Simulation summary

At the rev-vdW-DF2 level, SBr$_{3}$ (Cm) shows an energy of formation of -0.2 eV/atom.

At the GW (G₀W₀@r2SCAN) level, Sn3Ge3Se5Te (P4mm) (+0.8% biaxial strain in the (001) plane) shows a calculated band gap of 0.4 eV.

At the CHGNet 0.3.0 (machine-learned potential) level, Cd$_{2}$BaLi$_{2}$Ge$_{2}$ (R$\bar{3}$m) (uniaxially strained by +2% along [1$\bar{1}$00]) shows a volume of 24 Å³/atom.

At the DFT (PBEsol) level, V3Se (I-42m) shows a volume of 13 Å³/atom.

At the DFT (PBEsol) level, InNi$_{2}$La$_{2}$ (P4/mbm) (+2.4% equibiaxial strain in (100)) shows a density of states within about 0.2 eV of the Fermi level of 0.714 states/eV per atom, an energy relative to the unstrained cell of 7.038 meV/atom and a mean in-plane stress, positive in tension of 2.090 GPa.

According to PET-OMat-S (machine-learned potential), Co$_{2}$Al (Fd$\bar{3}$m) has a volume of 12 Å³/atom.

At the r2SCAN-L level, GaCo$_{6}$MgC$_{2}$ (Fm$\bar{3}$m) (treated as non-magnetic) (remark: doubtful: it includes the strain energy of another functional's geometry) shows an energy relative to the ferromagnetic start of 33.46 meV per Co atom.

At the HSE06 hybrid DFT level, Co$_{2}$B (I4/mcm) (+1.2% equibiaxial strain in (001)) shows a density of states within about 0.2 eV of the Fermi level of 0.268 states/eV per atom, a spin polarisation near the Fermi level of -11.45 % and a largest spin moment on one atom of 1.725 μB. In experiments on unstrained Co2B (tetragonal CuAl2-type, I4/mcm), the ordered moment is 0.8 μB (for Co).

At the HSE06 hybrid DFT level, Sn$_{2}$Hf$_{6}$As (P$\bar{6}$2m) shows an energy of formation of -0.6 eV/atom.

At the r2SCAN meta-GGA level, Ag$_{3}$AuBa$_{2}$Ge$_{4}$ (P$\bar{4}$m2) shows a density of states within about 0.2 eV of the Fermi level of 0.458 states/eV per atom.

At the r2SCAN meta-GGA level, CoCuAl (I4mm) (-1.5% uniaxial strain along [100]) shows a lattice constant c of 8.678 Å, a density of 7.180 g/cm³, a mean distance to the nearest neighbour of 2.428 Å, a shortest distance from Cu to its first shell of neighbours of 2.482 Å and a longest distance from Cu to its first shell of neighbours of 2.865 Å.

According to HSE12s, Ni6BBi2 (Fm-3m) has a density of states within about 0.2 eV of the Fermi level of 0.381 states/eV per atom.

According to DFT (PBEsol), AlCu$_{4}$Co$_{2}$ (C2/m) (-3% equibiaxial strain in (001)) has a net moment of 0.0 μB/atom.

According to CAM-B3LYP, GeAsSe (Pnna) (+2.25% biaxial strain in the (001) plane, other dimensions held) has a calculated smallest direct gap of 4.952 eV.

According to HSE06 hybrid DFT, SiSb$_{4}$Se$_{7}$ (P$\bar{3}$m1) has a calculated band gap of 0.4 eV.

According to MACE-MPA-0 (machine-learned potential), Ni$_{2}$CoMo$_{3}$Si$_{3}$ (P3m1) has an elastic constant C44 of 32.39 GPa, a Poisson's ratio (Hill average) of 0.416, a longitudinal speed of sound in a polycrystal of 5.572 km/s, a transverse speed of sound in a polycrystal of 2.109 km/s and an elastic Debye temperature of 292.8 K.